Computed values

1. As2 Cs1 Mg2 Na1 [P4mm]: GGA-PBEsol stiffness matrix element C13 11.85 GPa, stiffness matrix element C33 24.88 GPa, stiffness matrix element C44 5.39 GPa, ν_VRH 0.268, longitudinal wave velocity of the polycrystalline aggregate 3.279 km s⁻¹, transverse sound velocity vt of the polycrystalline aggregate 1.846 km s⁻¹
2. Ag2 Co1 Cu1 [P4/mmm]: WC DOS near EF (about ±0.2 eV) 0.903 states/eV per atom, average Fermi velocity 3.209 10⁵ m/s, spin polarization P close to the Fermi level -66.63 %, max. atomic spin moment ms 1.829 μ_B
3. Pd2CuAu [P4/mmm]: GGA-PBEsol (remark: without LO-TO splitting) highest phonon wavenumber at q = 0 (without LO–TO splitting) 234 cm-1
4. Mo1 Pt1 Ru1 Ta1 [Pmmm]: GGA-PBEsol DOS near EF (about ±0.2 eV) 0.729 states/eV per atom, average Fermi velocity 5.713 10⁵ m/s, shear modulus (VRH average) 137.7 GPa, Hill Young's modulus EH 356.7 GPa, directionally averaged bare plasma frequency 7.060 eV, directionally averaged resistivity–mean free path product 6.511 10⁻¹⁶ Ω m²
5. Al1 As4 Ga2 Y1 [I4̄2m]: HSE stiffness matrix element C33 87.84 GPa, stiffness matrix element C44 23.17 GPa, ν_VRH 0.354, longitudinal wave velocity of the polycrystalline aggregate 4.500 km s⁻¹, transverse sound velocity vt of the polycrystalline aggregate 2.138 km s⁻¹, Debye temperature ΘD from the average sound velocity 242.9 K
6. Ge1 O3 Sn1 [R3m]: WC cell volume per atom 11.7 A^3/atom
7. Ge3 Sn5 [R3m]: HSE cell volume per atom 30.6 A^3/atom
8. Be1 Mg2 S3 [Cc]: r²SCAN+D3(BJ)-ATM enthalpy of formation -1.52 eV per atom
9. Cl2 H4 O2 Sr1 [C2/m]: GGA-PBEsol relative permittivity εr (electronic contribution, averaged over directions) 2.365, directionally averaged long-wavelength refractive index 1.538; vs experimental value: Cl2 H4 O2 Sr1 (C2/c): refractive index 1.594 (at 589 nm)
10. Pb3 Se2 Te2 Zn1 [R3m]: OFR2 cell volume per atom 28.6 A^3/atom
11. Ag1 In1 P2 S1 Se5 [P1]: rVV10 cell volume per atom 25.3 A^3/atom
12. O2 S1 [C2/c]: optPBE-vdW cell volume per atom 14.2 A^3/atom; vs experimental value: O2 S1 (Aea2): volume 18.45 Å³/atom (143 K, diffraction)